Computed values

tetragonal GaNbO4 (I-4, No. 82) by HSE06+BSE -> E_B of the lowest-lying direct exciton 2.524 eV, lowest bright exciton energy 4.295 eV, 589 nm refractive index with excitonic contributions included 1.678
rhombohedral ZrTi2Se6 (R-3, No. 148), +3% isotropic strain within the (0001) plane by r2SCAN+rVV10 (remark: doubtful: the gap is so narrow that the bands may be crossed or inverted) -> calculated direct band gap 0.332 eV
rhombohedral CdScSe2 (R-3m, No. 166) by SCAN -> formation energy from the elements -1.17 eV atom⁻¹
monoclinic LiLa2RuO6 (C2/m, No. 12) by HSEsol (remark: not the ground state) -> harmonic mean of the directional hole effective masses 1.947 m0, Hill-averaged shear modulus G_H 48.92 GPa, Hill-averaged Young's modulus 129.7 GPa, max. atomic spin moment m_s 1.779 Bohr magnetons, ν_H 0.326, longitudinal sound speed in the polycrystalline material 5.259 km/s; vs expt.: LiLa2RuO6 (P21/c): ordered moment = 2.2 μB (powder, for Ru, neutron diffraction)
Zn3STe2 (Imm2) by BEEF-vdW -> lowest zone-center optical phonon frequency (negative if imaginary) 26.33 cm-1
rhombohedral VPdS2 (R-3m, No. 166) by PET-OMat-S (machine-learned potential) -> cell volume per atom 16.0 Å3/atom
ZrMo2C2 (Immm) by DFT-PBEsol -> resistivity ρ at 300 K 33.9 uOhm cm
rhombohedral CaPdBi2O6 (R3, No. 146), fixed SrPdBi2O6 cell by DFT-PBEsol -> lowest zone-center optical phonon frequency (negative if imaginary) 65.85 cm-1
ZrIrLiAl (F-43m) by DFT-r2SCAN -> formation energy from the elements -0.79 eV atom⁻¹
delafossite AgInO2 (R-3m, No. 166), -1.6% isotropic strain within the (11-20) plane by DFT-PBEsol -> calculated direct band gap 1.128 eV; vs expt.: unstrained AgInO2 (3-layer polytype, R-3m): smallest direct gap = 3.0 eV (powder, diffuse reflectance)
monoclinic Ca2Mn2Rh2As3P (C2, No. 5) by DFT-r2SCAN -> formation energy from the elements -0.70 eV atom⁻¹
MgNb2O6 (C2/m) by SevenNet-0 (machine-learned potential) -> Hill-averaged shear modulus G_H 40.67 GPa, Hill-averaged Young's modulus 106.5 GPa, ν_H 0.309, longitudinal sound speed in the polycrystalline material 5.813 km/s, polycrystalline transverse sound velocity 3.056 km/s, Debye temperature (elastic) 433.1 K
trigonal Al3AsSb2 (P3m1, No. 156) by DFT-r2SCAN -> bulk elastic modulus 61 GPa
In2Al2N3Sb (C2) by DFT-PBEsol -> cell volume per atom 16.1 Å3/atom
monoclinic TiPt2S2Se4 (Cm, No. 8), fixed ZrPt2S2Se4 cell by HSE06+D3(BJ) -> calculated direct band gap 1.221 eV
cubic RbTaF3 (Pm-3m, No. 221), -2.25% isotropic strain within the (001) plane by DFT-PBEsol (remark: without LO-TO splitting) -> top zone-centre optical mode 499 cm-1